Formula	Space group	System	measured	Theory	Remark	Calculated energy band gap [eV]
Zr4IrPt	P4/mcc	-	-	DFT-PBEsol	-	0.0
intermetallic Sr<sub>2</sub>In<sub>3</sub>Bi<sub>2</sub>	C2/m, no. 12	(110) facet, t<sub>film</sub> = 14.2 Å	-	DFT-PBEsol	-	0.0
KCeSe<sub>4</sub> (potassium cerium selenide)	P4/nbm, no. 125	(100) facet, t<sub>film</sub> = 6.3 Å	bulk KCeSe4 (P4/nbm): band gap 1.59 eV	DFT-PBEsol	doubtful: the gap is so narrow that the bands may be crossed or inverted	0.1
WRhPtNi	I-4m2	(100) surface, 7.6 Å film	-	rev-vdW-DF2	-	0.0
intermetallic Ru<sub>5</sub>Ir<sub>6</sub>Co	Immm, no. 71	(001) facet, t<sub>film</sub> = 17.0 Å	-	DFT-PBEsol	-	0.0
Th2N2Se	P-3m1	(11-20) surface, 8.0 Å film	-	DFT-HSE06	-	2.4
Heusler TiPd<sub>2</sub>Sn	-	(110) facet, t<sub>film</sub> = 9.0 Å	-	TM	-	0.0
ruthenium(III) iodide	P-31m, no. 162	ultrathin sheet, thickness 1 layer	-	r2SCAN+D3(BJ)	-	0.0
marcasite iron(II) disulfide	Pnnm, no. 58	(100) facet, t<sub>film</sub> = 11.0 Å	-	DFT (LDA)	-	0.0
BiSbS2I2	Pmn21	-	-	HSE06@PBE	-	2.3
Na2Cu2ZrS4	C2/m	(010) surface, 5.5 Å film	-	AM05	-	0.5
lead hexafluorozirconate	Fm-3m, no. 225	-	-	DFT-HSE06	-	6.9
Ca<sub>4</sub>PBr<sub>5</sub>	C2/m, no. 12	(010) facet, t<sub>film</sub> = 6.2 Å	-	DFT-HSE06	-	1.9
intermetallic Sc<sub>2</sub>RhPd	P4/mmm, no. 123	(110) facet, t<sub>film</sub> = 9.0 Å	-	vdW-DF-cx	-	0.0
intermetallic AgCu<sub>2</sub>Al	Pmmn, no. 59	(100) facet, t<sub>film</sub> = 4.3 Å	-	HSEsol	-	0.0
Au<sub>4</sub>In<sub>4</sub>Te<sub>3</sub>Se<sub>5</sub>	P1, no. 1	-	-	GAM	-	1.1
NiPS	P2<sub>1</sub>/c, no. 14	(010) facet, t<sub>film</sub> = 10.9 Å	-	HSE12s	doubtful	0.2
SrLaAgSTe<sub>2</sub>	Cmcm, no. 63	-	-	DFT-r2SCAN	-	1.4
MoBiO<sub>4</sub> (molybdenum bismuth oxide)	Pnc2, no. 30	(010) facet, t<sub>film</sub> = 8.1 Å	-	PBEsol+DMFT	-	1.0
InAl<sub>2</sub>P<sub>3</sub> (indium aluminum phosphide)	Cc, no. 9	-	-	DFT (LDA)	-	1.6
TiIrO<sub>4</sub> (titanium iridium oxide)	-	film with its surfaces parallel to the (110) planes, approximately 9 Å in thickness, {100}-oriented in the parent tetragonal frame, sulfur in place of the outermost oxygen	-	HSE12s	-	0.0
Ca<sub>2</sub>Mn<sub>3</sub>NiAs<sub>4</sub> (calcium manganese nickel arsenide)	P-4m2, no. 115	-	-	PBEsol+DMFT	-	0.0
intermetallic La<sub>2</sub>NiGa<sub>6</sub>	Fm-3m, no. 225	(110) facet, t<sub>film</sub> = 6.2 Å	-	DFT-HSE06	-	0.0
intermetallic Sc<sub>2</sub>Cu<sub>2</sub>Zn<sub>3</sub>	C2/m, no. 12	(100) facet, t<sub>film</sub> = 8.3 Å	-	DFT-PBEsol	-	0.0
LiYS<sub>2</sub> (lithium yttrium sulfide)	I4<sub>1</sub>/amd, no. 141	-	-	DFT-HSE06	-	2.9
KMnVF<sub>6</sub> (potassium manganese vanadium fluoride)	P312, no. 149	(11-20) facet, t<sub>film</sub> = 5.5 Å	-	DFT-PBEsol	-	0.9
Li<sub>2</sub>TeS<sub>3</sub>	P2<sub>1</sub>/c, no. 14	(001) facet, t<sub>film</sub> = 11.5 Å	bulk Li2TeS3 (P21/c): band gap 1.95 eV (powder, diffuse reflectance)	sX-LDA	-	1.4
BaAu<sub>2</sub>P<sub>4</sub> (barium gold phosphide)	Fddd, no. 70	-	-	mTASK	-	0.9
YRh2GaSi	P4/nmm	(100) surface, 8.1 Å film	-	DFT-HSE06	-	0.0
SrPtGa2Si	Fmm2	-	-	DFT (LDA)	-	0.0
Cd<sub>2</sub>SSe	P3m1, no. 156	(11-20) facet, t<sub>film</sub> = 4.2 Å	-	DFT-r2SCAN	-	2.7
WMoO6	Pm	sheet, 1 layer	-	DFT-HSE06	-	2.4